DFT results

crystal & space group & method & atomic volume [Å3/atom] & measured \\
\hline
monoclinic MgV$_2$O$_6$ & C2, no. 5 & r2SCAN+rVV10 & 15.6 & MgV2O6 (C2/m): volume = 11.28 Å³/atom (diffraction) \\
cubic RbCdSb & P2$_1$3, no. 198 & DFT (r2SCAN) & 38.2 & - \\
tetragonal SnI$_2$Cl$_6$ & I4/m, no. 87 & optB86b-vdW & 32.1 & - \\
LiCoP2Se6 & R3 & r2SCAN+rVV10 & 21.5 & - \\
NaAlS2 & R-3m & DFT (r2SCAN) & 17.9 & - \\
tetragonal La$_3$SiH$_4$ & P4/mmm, no. 123 & DFT (r2SCAN) & 17.5 & - \\
cubic LiLuC & F-43m, no. 216 & r2SCAN+D4 & 13.8 & - \\
monoclinic Li$_2$GeWO$_6$ & C2, no. 5 & DFT (r2SCAN) & 10.6 & - \\
hexagonal Li$_3$Lu$_3$AlSi$_2$ & P-62m, no. 189 & DFT (r2SCAN) & 19.4 & - \\
KTlSe & Pnma & DFT (r2SCAN) & 32.5 & - \\
ScRhH4 & P4/mmm & DFT (r2SCAN) & 7.8 & - \\
VO2(ClO2) & P21 & r2SCAN+rVV10 & 13.2 & - \\
orthorhombic Ca$_2$Pd & Pnma, no. 62 & DFT (r2SCAN) & 27.1 & - \\
LaRu2SiP & I4mm & optB86b-vdW & 17.2 & - \\
MgOsSi & P4/nmm & DFT (r2SCAN) & 16.8 & - \\
monoclinic PdPS & P2$_1$/c, no. 14 & DFT (r2SCAN) & 17.7 & - \\